Compound & Space group & Functional & Result & measured \\
\hline
Ga$_{2}$FeHf$_{6}$ & P-62m & r2SCAN, from the optical spectrum & intraband plasma frequency 3.22 eV & - \\
PtPb$_{2}$O$_{4}$ & Pbam & DFT (r2SCAN) & atomic volume 16.5 A^3/atom & volume = 16.30 Å³/atom (diffraction) \\
monoclinic NbAlO$_{4}$ & - & DFT (r2SCAN) & density 4.33 g/cm³; decomposition energy (negative if stable) -27 meV atom⁻¹; E$_{coh}$ per atom 6.64 eV/atom & - \\
Al$_{2}$Zr$_{3}$O & P4$_{1}$32 & DFT (r2SCAN) & mass of H₂O taken up from ice in the first step relative to the material's initial mass 1.6 % & - \\